* Lu<sub>5</sub>Se<sub>4</sub>S (space group I4/mmm, no. 139), (001) plane strained biaxially by -3%: HSE06 DOS within ~0.2 eV of E<sub>F</sub> 0.258 states/eV per atom
* orthorhombic FeB<sub>4</sub>, +3% strain applied along the [010] axis: MACE-MPA-0 (machine-learned potential) cell volume per atom 7.1 Å³ per atom; vs expt.: unstrained FeB4 (Pnnm): volume = 7.28 Å³/atom (diffraction)
* Pt<sub>2</sub>NiSi (space group Fmmm, no. 69): r²SCAN formation enthalpy -0.51 eV/atom
* Pb2ZrO2Se2 (space group I4/mmm): HSE06 bulk modulus K 85 GPa
* Fe<sub>5</sub>CoPt<sub>4</sub> (space group Cmmm, no. 65): r²SCAN (remark: doubtful: it includes the strain energy of another functional's geometry) formation enthalpy -0.25 eV/atom
* Hg<sub>2</sub>Mn<sub>3</sub>Se<sub>4</sub>Te (space group Imm2, no. 44): PBEsol formation enthalpy -0.15 eV/atom
* In<sub>2</sub>AsPS<sub>6</sub> (space group Pmmn, no. 59): AM05 harmonic mean of the directional hole effective masses 0.926 m₀
* PuIr<sub>3</sub>B<sub>2</sub> (space group P6/mmm, no. 191): r²SCAN cell volume per atom 13.5 Å³ per atom
* ScZn3AlO6 (space group R3m), -1.5% biaxial strain in the (11-20) plane: rigid-ion Morse (force field) ΔE vs. the undeformed cell 3.783 meV per atom, mean biaxial stress (tension positive) -3.627 GPa
* FePdS<sub>2</sub> (space group P-6m2, no. 187): PBEsol m<sub>L</sub> (most magnetic element) 0.054 μB
* TaNb<sub>2</sub>VN<sub>4</sub> (space group Pmm2, no. 25), under biaxial strain of +3% in the (001) plane, other dimensions fixed: PBEsol theoretical bandgap 0.00 eV
* Mn<sub>4</sub>Rh<sub>4</sub>CoIr<sub>3</sub>Si<sub>4</sub> (space group P-43m, no. 215): MACE-MPA-0 (machine-learned potential) formation enthalpy -0.51 eV/atom
* C10H8N2S (space group P-1): LDA harmonic mean of the directional hole effective masses 3.384 m₀
* ScCo<sub>2</sub>Ga<sub>2</sub> (space group I4/mmm, no. 139): MGGAC DOS within ~0.2 eV of E<sub>F</sub> 0.569 states/eV per atom
* C<sub>5</sub>FeO<sub>5</sub> (space group C2/c, no. 15): LDA+U electron effective mass m* 3.88 m₀
* Cu<sub>2</sub>Se (space group Cmcm, no. 63): HSE06 (remark: doubtful) theoretical bandgap 0.45 eV; vs expt.: Cu2Se (cubic, Fm-3m): band gap = 1.4 eV (indirect)
* Hf<sub>5</sub>Mn<sub>4</sub>Ru (space group P4/mmm, no. 123): PBEsol+DMFT largest local d moment surviving at long times in the paramagnet 0.738 μB, largest instantaneous d-shell moment m<sub>inst</sub> 2.016 μB, QP mass enhancement 1.542
* Bi<sub>2</sub>O<sub>2</sub>Se (space group I4/mmm, no. 139): HSE06 theoretical direct gap E<sub>g</sub>,dir 2.179 eV
* wurtzite MgO: PBEsol cell volume per atom 11.8 Å³ per atom; vs expt.: MgO (Fm-3m): volume = 9.35 Å³/atom (300 K, diffraction)
* Zr<sub>2</sub>Pt<sub>2</sub>GaBi (space group I-42d, no. 122): PBEsol (remark: without LO-TO splitting) maximum zone-center phonon frequency (no LO-TO splitting) 228 cm^-1
* Ta<sub>2</sub>VSnSe<sub>8</sub> (space group P3m1, no. 156): PBEsol+DMFT largest local d moment surviving at long times in the paramagnet 1.145 μB, largest instantaneous d-shell moment m<sub>inst</sub> 2.081 μB, QP mass enhancement 1.658
* Al<sub>4</sub>Co<sub>5</sub> (space group I4/mmm, no. 139): HSE12s (remark: doubtful) cell volume per atom 13.2 Å³ per atom
* Ti6Si2BC (space group C2/m), +2% biaxial strain in the (001) plane, other dimensions held: PBEsol DOS within ~0.2 eV of E<sub>F</sub> 0.688 states/eV per atom, ΔE vs. the undeformed cell 11.80 meV per atom, mean biaxial stress (tension positive) 6.698 GPa
* C2H10BN (space group P21/c), at 1.5 GPa: B1WC theoretical bandgap 7.83 eV
* TiTe<sub>2</sub> (space group P6<sub>3</sub>/mmc, no. 194): vdW-DF-cx (remark: doubtful: it includes the strain energy of another functional's geometry) formation enthalpy -0.61 eV/atom; vs expt.: TiTe2 (P-3m1): formation enthalpy = -50.9 kcal/mol
* In2Ti2O7 (space group C2/m), +2% biaxial strain in the (001) plane, other dimensions held: r²SCAN mean biaxial stress (tension positive) 6.193 GPa
* theta-Al<sub>2</sub>O<sub>3</sub>, +3.6% uniaxial deformation along [100], cell otherwise fixed: r²SCAN electron effective mass m* 0.38 m₀
* YInF<sub>6</sub> (space group R-3, no. 148): LDA (remark: doubtful: it relaxed to a cell whose proportions differ from the given one's by over 8%; without LO-TO splitting) maximum zone-center phonon frequency (no LO-TO splitting) 568 cm^-1
* LiHg<sub>2</sub>GaTe<sub>4</sub> (space group I-4, no. 82): HSE06 theoretical bandgap 1.21 eV
* H<sub>4</sub>FeO<sub>2</sub>Br<sub>2</sub> (space group C2/m, no. 12): PBEsol+SOC largest single-site spin moment (m<sub>max</sub>) 3.499 μB, largest orbital moment magnitude on any atom 0.100 μB
* Co<sub>4</sub>NiCu<sub>5</sub> (space group P3m1, no. 156): vdW-DF-C09 DOS within ~0.2 eV of E<sub>F</sub> 0.818 states/eV per atom, spin polarization near E<sub>F</sub> -57.56 %, largest single-site spin moment (m<sub>max</sub>) 1.573 μB
* V<sub>3</sub>Ag<sub>2</sub> (space group I4/mmm, no. 139): PBEsol elastic stiffness constant C<sub>33</sub> 167.6 GPa, elastic stiffness constant C<sub>44</sub> 64.77 GPa, polycrystalline Poisson's ratio ν (Hill average) 0.350, longitudinal sound speed in the polycrystalline material 5.151 km/s, S-wave velocity of the polycrystalline material 2.477 km/s, Debye temperature from elastic constants 340.1 K